DFT-r2SCAN predicts that Zn3Be2S4Se [I-4m2] has a m_e* of 0.46 m_e.
DFT-HSE06 gives lanthanum orthotantalate [I4₁/a, tetragonal] a mean atomic volume of 14 Å^3/atom. Measurements on LaTaO4 (Cmc21) find a volume of 13.61 Å³/atom (diffraction).
DFT-HSE06 predicts that Al₂MoTi₃ [P-3m1, trigonal] (remark: doubtful: the average over energy may be far from the value at the Fermi level itself, and can even change the other way) has an electronic DOS in a window of about ±0.2 eV centered on the Fermi energy of 0.211 states/eV per atom.
DFT-r2SCAN predicts that La3Ni2Sn7 [Cmmm] has a mean atomic volume of 25 Å^3/atom.